DFT results

Crystal & Space group & experimental value & Functional & Result \\
\hline
Ga₂CrMoO₆ & R3 & - & r2SCAN & calculated band gap 1.76 eV \\
LiBF4 & C2221 & - & HSE06 & calculated band gap 10.71 eV \\
BrF5 & I4 & - & diffusion Monte Carlo on cohesion (with LDA's fixed nodes, against r2SCAN+rVV10) & diffusion Monte Carlo correction to the cohesive energy -0.29 eV atom⁻¹ \\
scheelite-type KReO₄ & - & - & a fit to the RPA's screening (on r2SCAN's bands) & range-separation parameter μ 1.36 Å⁻¹ \\
elpasolite (K₂NaAlF₆) & - & volume = 13.36 Å³/atom (diffraction) & the RPA on the volume (on PBEsol's orbitals) & equilibrium volume V0 within the random phase approximation (RPA) 13.34 Å³/atom \\
PbMnF₆ & R-3 & - & r2SCAN+U & calculated minimum vertical gap between the valence and conduction bands 0.60 eV \\
two-layer pseudowollastonite (CaSiO3) & C2/c & - & diffusion Monte Carlo on cohesion (with LDA's fixed nodes, against r2SCAN) & diffusion Monte Carlo correction to the cohesive energy -0.05 eV atom⁻¹ \\
wurtzite MgS & P6₃mc & MgS (Fm-3m): density = 2.68 g/cm³ (pycnometry), cohesive energy = 4.04 eV per atom (with the zero-point energy taken out) & r2SCAN & ρ 2.06 g cm⁻³; cohesive energy of the solid 3.99 eV atom⁻¹ \\